{"compound": "TlCaBr3", "space_group": "Cmcm", "method": "r2SCAN+rVV10", "atomic volume [A^3/atom]": 31.7}
{"compound": "trigonal GaAlSeS2", "space_group": "P-3m1", "method": "r2SCAN+rVV10", "atomic volume [A^3/atom]": 21.1}
{"compound": "PrTe2Se", "space_group": "Cmcm", "method": "optB86b-vdW", "atomic volume [A^3/atom]": 29.3, "experiment": "volume = 28.49 Å³/atom (diffraction)"}
{"compound": "Ba2SbH", "space_group": "R-3m", "method": "r2SCAN+rVV10", "atomic volume [A^3/atom]": 32.6}
{"compound": "rhombohedral ordered AlSe0.5S0.5", "space_group": "R3m", "method": "optB88-vdW", "atomic volume [A^3/atom]": 23.7}
{"compound": "hexagonal tantalum disulfide", "space_group": "P63/mmc", "system": "non-spin-polarized", "method": "r2SCAN", "atomic volume [A^3/atom]": 20.4, "experiment": "TaS2 (P63/mmc): volume = 19.18 Å³/atom (diffraction)"}
{"compound": "UCo2GeSi", "space_group": "I4mm", "method": "r2SCAN", "atomic volume [A^3/atom]": 15.4}
{"compound": "tetragonal K2CdI2F2", "space_group": "I4/mmm", "method": "vdW-DF-cx", "atomic volume [A^3/atom]": 26.6}